Simulation summary

MACE-MPA-0 (machine-learned potential) predicts that tetragonal RuCoCdAl in P4mm has an enthalpy of formation of -0.08 eV/atom. PBEsol gives ThPt2Ge2 in P4/nmm (-1% biaxial strain in the (001) plane) a cell volume per atom of 18.6 Å^3/atom. SevenNet-0 (machine-learned potential) predicts that hexagonal MgYGa in P-62m has a cell volume per atom of 22.8 Å^3/atom. When MgYGa (P-62m) is measured, the volume is 22.47 Å³/atom (293 K, diffraction). LDA gives rock-salt SnTe a longitudinal sound velocity v<sub>l</sub> (polycrystalline) of 3.801 km s⁻¹, a v<sub>t</sub> (polycrystal) of 2.238 km s⁻¹ and a Debye temperature from elastic constants of 235.5 K. As measured, it has a longitudinal speed of sound of 3250 m/s (ultrasonic pulse echo), a transverse speed of sound of 1838 m/s and a Debye temperature of 132 K (cubic). PBE gives B5AlN6 in R3 (-1% uniaxial strain along [0001]) a cell volume per atom of 6.6 Å^3/atom. PBE gives cubic CaSnO<sub>3</sub> an electron effective mass of 0.20 m0. PBE predicts that monoclinic ordered Ta<sub>0.5</sub>Nb<sub>0.5</sub>Al<sub>3</sub> in C2/m (remark: doubtful: it includes the strain energy of another functional's geometry) has an enthalpy of formation of -0.37 eV/atom. PBEsol predicts that monoclinic InGa<sub>6</sub>AlN<sub>8</sub> in Pm (-1% biaxial strain in the (010) plane) has a calculated lowest direct bandgap of 1.607 eV. SevenNet-0 (machine-learned potential) predicts that monoclinic KCuH<sub>2</sub>O<sub>2</sub> in Pm has a cell volume per atom of 12.8 Å^3/atom. r²SCAN gives tetragonal Pb<sub>2</sub>ZrSnO<sub>6</sub> in P4mm an enthalpy of formation of -2.19 eV/atom. rigid-ion Morse (force field) gives tetragonal GeO<sub>2</sub> in I4<sub>1</sub>/amd a cell volume per atom of 10.2 Å^3/atom. In the lab, GeO2 (P42/mnm) shows a volume of 9.26 Å³/atom (diffraction). PBE+U gives orthorhombic CuMnSbO<sub>4</sub> in Pnma a cell volume per atom of 13.8 Å^3/atom.